With PBEsol, we obtain for Ti2CSi in R-3m (-0.8% biaxial strain in the (0001) plane) an a of 3.002 Å, a c-axis lattice parameter of 19.42 Å, a ρ of 4.464 g/cm³, a mean nearest-neighbor separation of 2.244 Å, a minimum first-shell distance around Si of 2.694 Å and a maximum distance from Si to its first-shell neighbors of 3.002 Å.
Calculations on Ni2LaB in P6222 with PBE yield an a of 5.477 Å and a c-axis lattice parameter of 6.735 Å.
With PBE, we obtain for MgY4Ni in F-43m an a of 13.65 Å. Measurements on MgY4Ni (F-43m) find a = 13.676 Å (X-ray diffraction).
Calculations on 3R-WS2 in R3m (+1% uniaxial strain along [0001]) with PBE+D3(BJ) yield an a of 3.156 Å, a c-axis lattice parameter of 18.29 Å, a ρ of 7.832 g/cm³, a mean nearest-neighbor separation of 2.408 Å, a minimum first-shell distance around S of 2.408 Å and a maximum distance from S to its first-shell neighbors of 2.408 Å. Measurements on unstrained WS2 (3R, R3m) find a = 3.16, c = 18.45 Å and a density of 7.73 g/cm³.
With r2SCAN, we obtain for Ta8CN7 in Pm (+3% uniaxial strain along [100]) an a of 5.786 Å, a lattice parameter b of 6.399 Å, a c-axis lattice parameter of 5.683 Å, a ρ of 12.29 g/cm³, a mean nearest-neighbor separation of 2.063 Å and a minimum first-shell distance around N of 2.028 Å.
Calculations on TiNb3N4 in P-6m2 (-2% biaxial strain in the (0001) plane) with PBE yield an a of 2.889 Å, a c-axis lattice parameter of 11.41 Å, a ρ of 7.704 g/cm³, a mean nearest-neighbor separation of 2.187 Å, a minimum first-shell distance around Ti of 2.164 Å and a maximum distance from Ti to its first-shell neighbors of 2.164 Å.
With PBE, we obtain for SnPbCs2I6 in P4/mmm an a of 6.358 Å, a c-axis lattice parameter of 12.71 Å, a ρ of 4.373 g/cm³ and a mean nearest-neighbor separation of 3.424 Å.
Calculations on Sn3SiO8 in Cmmm (at 15 GPa) with PBE yield an a of 6.427 Å, a lattice parameter b of 6.435 Å, a c-axis lattice parameter of 6.134 Å, a ρ of 6.704 g/cm³, a mean nearest-neighbor separation of 1.887 Å and a minimum first-shell distance around Sn of 1.977 Å.
With PBE, we obtain for Fe2Pt2Co3 in I4/mmm an a of 2.659 Å, a c-axis lattice parameter of 25.22 Å, a ρ of 12.64 g/cm³, a mean nearest-neighbor separation of 2.558 Å, a minimum first-shell distance around Fe of 2.609 Å and a maximum distance from Fe to its first-shell neighbors of 2.681 Å.
Calculations on Ca3Co2Ge3 in Cmcm with PBE yield an a of 4.211 Å, a lattice parameter b of 10.91 Å and a c-axis lattice parameter of 13.95 Å.
Calculations on SnInTa2S4 in P-6m2 (+0.75% uniaxial strain along [0001]) with PBEsol yield an a of 3.283 Å, a c-axis lattice parameter of 35.18 Å, a ρ of 7.320 g/cm³, a mean nearest-neighbor separation of 2.548 Å, a minimum first-shell distance around Sn of 2.796 Å and a maximum distance from Sn to its first-shell neighbors of 2.825 Å.
With PBE, we obtain for In3GaAlSb5 in Cm (-3% biaxial strain in the (100) plane) an a of 15.20 Å, a lattice parameter b of 4.444 Å, a c-axis lattice parameter of 10.86 Å, a ρ of 5.365 g/cm³, a mean nearest-neighbor separation of 2.711 Å and a minimum first-shell distance around Ga of 2.643 Å.
With PBE, we obtain for CuPt-ordered Ga2PAs in R3m (+0.75% biaxial strain in the (0001) plane) an a of 4.008 Å, a c-axis lattice parameter of 19.43 Å, a ρ of 4.523 g/cm³, a mean nearest-neighbor separation of 2.418 Å, a minimum first-shell distance around P of 2.386 Å and a maximum distance from P to its first-shell neighbors of 2.433 Å.
With PBEsol, we obtain for hexagonal GaInO3 (+2% biaxial strain in the (0001) plane) an a of 3.395 Å, a c-axis lattice parameter of 11.83 Å, a ρ of 6.541 g/cm³, a mean nearest-neighbor separation of 1.999 Å, a minimum first-shell distance around In of 2.207 Å and a maximum distance from In to its first-shell neighbors of 2.207 Å. Measurements on unstrained GaInO3 (P63/mmc) find a = 3.31, c = 12.039 Å (diffraction).
With PBE, we obtain for Cr3P in I-42m (-1% biaxial strain in the (110) plane) an a of 9.034 Å, a c-axis lattice parameter of 4.440 Å, a ρ of 6.856 g/cm³, a mean nearest-neighbor separation of 2.287 Å, a minimum first-shell distance around Cr of 2.244 Å and a maximum distance from Cr to its first-shell neighbors of 2.954 Å. Experimentally, unstrained Cr3P (tetragonal, I-4) has a density of 6.2 g/cm³.
With PBE+U, we obtain for Sm2Mn2O7 in Fd-3m an a of 10.18 Å.
Calculations on WIrO5 in Amm2 (+2% uniaxial strain along [010]) with r2SCAN yield an a of 3.757 Å, a lattice parameter b of 3.999 Å, a c-axis lattice parameter of 12.28 Å, a ρ of 8.212 g/cm³, a mean nearest-neighbor separation of 1.893 Å and a minimum first-shell distance around O of 1.780 Å.
Calculations on VTi2ZrSi4 in Pmmm (at 6 GPa) with r2SCAN yield an a of 3.565 Å, a lattice parameter b of 4.245 Å, a c-axis lattice parameter of 7.550 Å, a ρ of 5.090 g/cm³, a mean nearest-neighbor separation of 2.559 Å and a minimum first-shell distance around Si of 2.515 Å.
Calculations on Al2Nb in P6422 (at 4.5 GPa) with PBE yield an a of 4.954 Å, a c-axis lattice parameter of 6.943 Å, a ρ of 4.959 g/cm³, a mean nearest-neighbor separation of 2.708 Å and a mean bond length between the Al site and its 10 nearest neighbours of 2.807 Å.
Calculations on Cd2Bi2Te5 in P-3m1 (-0.75% uniaxial strain along [1-100]) with rev-vdW-DF2 yield an a of 4.503 Å, a c-axis lattice parameter of 17.17 Å, a ρ of 7.017 g/cm³, a mean nearest-neighbor separation of 2.982 Å, a minimum first-shell distance around Cd of 2.772 Å and a maximum distance from Cd to its first-shell neighbors of 2.773 Å.
With PBE, we obtain for PtCoSi2 in Pmc21 (-1.2% uniaxial strain along [100]) an a of 3.354 Å, a lattice parameter b of 5.983 Å, a c-axis lattice parameter of 5.346 Å, a ρ of 9.602 g/cm³, a mean nearest-neighbor separation of 2.308 Å and a minimum first-shell distance around Co of 2.274 Å.
Calculations on Ti2ZrPb3O9 in P4/mmm with PBEsol yield an a of 4.015 Å, a c-axis lattice parameter of 11.92 Å, a ρ of 8.232 g/cm³ and a mean nearest-neighbor separation of 2.126 Å.
With r2SCAN+D3(BJ), we obtain for Mo4SSe7 in Pm (-2% uniaxial strain along [100]) an a of 5.573 Å, a lattice parameter b of 3.300 Å, a c-axis lattice parameter of 12.99 Å, a ρ of 6.731 g/cm³, a mean nearest-neighbor separation of 2.479 Å and a minimum first-shell distance around Mo of 2.388 Å.
Calculations on a sheet of MoWS4 (+3% uniaxial strain in its plane, at right angles to a shortest lattice vector) with PBEsol yield an a of 3.125 Å, a lattice parameter b of 5.609 Å, a mean nearest-neighbor separation of 2.395 Å, a geometric thickness (center to center of the outermost atoms) of 3.099 Å, a minimum first-shell distance around S of 2.393 Å and a maximum distance from S to its first-shell neighbors of 2.425 Å.
Calculations on MnCsP in P4/nmm (spins ferromagnetic) with PBEsol yield an a of 3.801 Å, a c-axis lattice parameter of 12.13 Å, a ρ of 4.146 g/cm³ and a mean nearest-neighbor separation of 2.645 Å. As measured, MnCsP (P4/nmm) has a = 4.28 Å (powder, 5 K, neutron diffraction).
With PBE+U, we obtain for VCaGe2O7 in Ama2 an a of 7.299 Å, a lattice parameter b of 15.33 Å and a c-axis lattice parameter of 5.508 Å.
With PBEsol, we obtain for a sheet of Sn2GeMgO4 (+0.8% uniaxial strain along a shortest lattice vector) an a of 4.037 Å, a lattice parameter b of 7.008 Å, a mean nearest-neighbor separation of 2.023 Å, a geometric thickness (center to center of the outermost atoms) of 2.339 Å, a minimum first-shell distance around Ge of 1.998 Å and a maximum distance from Ge to its first-shell neighbors of 2.157 Å.
Calculations on SiGe in P3m1 (-0.5% uniaxial strain along [1-100]) with LDA yield an a of 3.862 Å, a c-axis lattice parameter of 19.22 Å, a ρ of 4.027 g/cm³, a mean nearest-neighbor separation of 2.369 Å, a minimum first-shell distance around Ge of 2.371 Å and a maximum distance from Ge to its first-shell neighbors of 2.443 Å.
With PBE, we obtain for PbSi4C5 in R3m (+2.4% biaxial strain in the (0001) plane) an a of 3.290 Å, a c-axis lattice parameter of 39.79 Å, a ρ of 5.069 g/cm³, a mean nearest-neighbor separation of 1.923 Å, a minimum first-shell distance around Si of 1.849 Å and a maximum distance from Si to its first-shell neighbors of 1.994 Å.
With PBE, we obtain for Bi2Cu2AgNi3 in Pmm2 (-0.8% uniaxial strain along [010]) an a of 4.244 Å, a lattice parameter b of 5.909 Å, a c-axis lattice parameter of 5.190 Å, a ρ of 10.58 g/cm³, a mean nearest-neighbor separation of 2.628 Å and a minimum first-shell distance around Cu of 2.523 Å.
With PBEsol, we obtain for a sheet of BiSbTe3 an a of 4.279 Å, a lattice parameter b of 7.426 Å, a mean nearest-neighbor separation of 3.006 Å and a geometric thickness (center to center of the outermost atoms) of 7.435 Å.
With PBEsol, we obtain for Ga2InSb3 in Imm2 (at 1 GPa) an a of 4.386 Å, a lattice parameter b of 13.16 Å, a c-axis lattice parameter of 6.209 Å, a ρ of 5.740 g/cm³, a mean nearest-neighbor separation of 2.655 Å and a mean bond length between the Sb site and its 4 nearest neighbours of 2.689 Å.